Computed values

Within HSE06, Ge2As2Te5 in P-3m1 is found to have a computed direct band gap of 0.59 eV.
double perovskite caesium sodium bismuth chloride was studied in r2SCAN+rVV10, where its crystallographic density D_x equals 3.78 g cm⁻³, its E_compound − E_competing phases equals -12 meV/atom and its cohesive energy of the solid equals 3.25 eV/atom.
Li2PtH3 in Immm was studied in r2SCAN, where its crystallographic density D_x equals 6.40 g cm⁻³, its E_compound − E_competing phases equals 21 meV/atom and its D(E_F) equals 0.08 per eV per atom.
trigonal Al2As2O7Rb2 in P-3m1 was studied in r2SCAN, where its volume equals 17.2 Å³/atom.
Within r2SCAN, of the electrons alone, at long wavelengths, orthorhombic caesium lead fluoride in Amm2 is found to have a double refraction of 0.014 and an optical refractive index of 1.685. When CsPbF3 (Pm-3m) is measured, the refractive index is 1.599 (powder, at 589 nm, grain immersion).
Within r2SCAN, Li2Lu5H2Te6 in P-3m1 is found to have a volume of 22.8 Å³/atom.
Within r2SCAN+rVV10, rhombohedral caesium selenocyanate in R3m is found to have a volume of 35.5 Å³/atom.
Within the Bethe-Salpeter equation (on r2SCAN's bands), CsOH in Cmc21 is found to have a BSE binding energy of the lowest singlet exciton of 0.941 eV, an energy offset ΔE of the lowest optically bright exciton from the lowest singlet state of 0.000 meV, a total oscillator strength f_tot of the first bright exciton of 0.33 per nm³, a lowest bright exciton oscillator strength for optimally polarised light of 1.0 per nm³ and a singlet–triplet exchange splitting of the lowest exciton of 37.3 meV.
Within r2SCAN+rVV10, orthorhombic GeK4P4W in I222 is found to have a magnetic moment of 0.00 Bohr magnetons per atom.
Within r2SCAN, cubic OsSiV2 in F-43m is found to have a highest magnetic moment on any atom of 1.77 μB, a magnetic polarization J of 0.43 T, a Fermi-level spin polarization magnitude of 71 % and a FM stabilisation energy against the most favourable competing order of 21 meV per magnetic atom.
LiCaFeAs2 in Cmc21 was studied in r2SCAN, where its highest magnetic moment on any atom equals 3.18 μB, its magnetic polarization J equals 0.00 T and its FM stabilisation energy against the most favourable competing order equals -432.7 meV per magnetic atom.
hexagonal BiH2LaNi in P63/mmc was studied in r2SCAN, where its highest zone-centre vibrational wavenumber excluding the longitudinal-optical (LO) shift equals 1453 cm-1, its wavenumber of the softest optical phonon equals 69 cm-1 and its frequency ω for in-phase motion of hydrogen and its periodic copies equals 979 cm-1.
delta-gallium monoselenide was studied in r2SCAN+rVV10, where its E_f equals -0.68 eV/atom. Experiment gives GaSe (phase not stated) a formation enthalpy of -161.2 kJ/mol.
HfOs2P2 in P-3m1 was studied in r2SCAN, where its magnetic moment equals 0.00 Bohr magnetons per atom.
Within r2SCAN+rVV10, hexagonal BaNiP in P63/mmc is found to have an E_f of -0.87 eV/atom.
monoclinic BaN2RaZn in C2/m was studied in HSE06, where its computed E_gap equals 1.91 eV.